DFT results

Within r²SCAN+D3(BJ), Na₂InNbO₄ (space group I4̄2m) is found to have a volume of 16 Å³ per atom.
Within PBEsol, Ag5Se (space group P-62m) is found to have a volume of 17 Å³ per atom.
HgZn₄Se₂Te₃ (space group R3m) (+1.2% axial strain in the [112̄0] direction) was studied in r²SCAN, where its volume equals 28 Å³ per atom.
Within PET-OMat-S (machine-learned potential), MgO (space group P4₂/mnm) is found to have a volume of 13 Å³ per atom. In experiments on MgO (Fm-3m), the volume is 9.35 Å³/atom (300 K, diffraction).
Within PBEsol, Mg₂Zn₅Se₇ (space group R3m) is found to have a volume of 23 Å³ per atom.
Within HSE06, Mg₄CuSi (space group I422) is found to have a volume of 19 Å³ per atom.
In₂GaAsP₂ (space group I4̄m2) was studied in PBEsol, where its volume equals 24 Å³ per atom.
TiAgF₆ (space group P1̄) (biaxially strained by +0.5% in the (001) plane) was studied in PBEsol, where its volume equals 15 Å³ per atom. When unstrained TiAgF6 (P-1) is measured, the volume is 14.10 Å³/atom (diffraction).
Within optB88-vdW, Ta₅Cu (space group Cmmm) is found to have a volume of 17 Å³ per atom.
Within PET-OMAD-S (machine-learned potential), TiRhAs (space group F4̄3m) is found to have a volume of 17 Å³ per atom. In the lab, TiRhAs (Pnma) shows a volume of 14.88 Å³/atom (diffraction).
MgTiRuIr (space group F4̄3m) (biaxially strained by -1% in the (111) plane) was studied in OFR2, where its volume equals 14 Å³ per atom.
Within HSE06, In₄GaPSb₄ (space group R3m) is found to have a volume of 32 Å³ per atom.